- AgInOS (P3m1): r2SCAN meta-GGA electronic density of states near the Fermi level (within about 0.2 eV) 0.360 states/eV per atom, Fermi-surface average of v_F 3.069 10⁵ m/s
- vacancy-ordered double perovskite Cs2SnCl6 (Fm-3m), +2.4% uniaxial strain along [001]: WC theoretical energy gap 2.57 eV; vs measured: unstrained Cs2SnCl6 (Fm-3m): optical gap 4.89 eV (powder, diffuse reflectance)
- Hf₃S₄Se₂ (P-3m1): PBE+D3(BJ) V/N 22.4 Å³/atom
- zinc-blende SiGe (F-43m): AM05 theoretical energy gap 0.52 eV; vs measured: Si0.5Ge0.5 (alloy, amorphous): optical gap 1.45 eV (film, hydrogenated a-Si,Ge:H, about 50 at.% Ge, glow discharge, Tauc plot)
- SrCo2O3 (Cmmm), spins ferromagnetic: DFT (PBE) cell length a 3.845 Å, b 11.37 Å, c-axis length 3.677 Å, ρ 5.237 g/cm^3, average distance from each atom to its closest neighbor 1.996 Å
- ZrTaCoSi₂ (I-4m2): DFT (PBE) net spin moment 0.33 μB per atom
- SnSi₃C₂Ge₂ (P3m1): PET-MAD-S 1.6 (machine-learned potential) formation enthalpy 0.37 eV per atom
- ordered GeS₀.₅Se₀.₅ (R-3m): DFT (PBE) (remark: without LO-TO splitting) maximum zone-center phonon frequency (no LO-TO splitting) 192 cm⁻¹
- WMo₂Al (Ama2), +2.4% [001] uniaxial strain: LAK electronic density of states near the Fermi level (within about 0.2 eV) 0.442 states/eV per atom, strain energy E_s 7.823 meV per atom, uniaxial stress (tension positive) 6.768 GPa
- rock salt BaS (Fm-3m), -1% [110] uniaxial strain: B3LYP theoretical lowest direct band-gap energy E_dir 3.719 eV; vs measured: unstrained BaS (NaCl structure, Fm-3m): smallest direct gap 3.94 eV (2 K, at X)
- Cu2InAlO4 (C2/m), -1% biaxial strain in the (001) plane: r2SCAN meta-GGA V/N 11.6 Å³/atom
- ordered Ge₀.₄Si₀.₆ (C2/m), biaxial ε_∥ = +1.2%, (001) plane: DFT (PBEsol) cell length a 20.57 Å, b 3.961 Å, c-axis length 5.483 Å, ρ 3.547 g/cm^3, average distance from each atom to its closest neighbor 2.389 Å, shortest Si–X distance (X in the first shell) 2.361 Å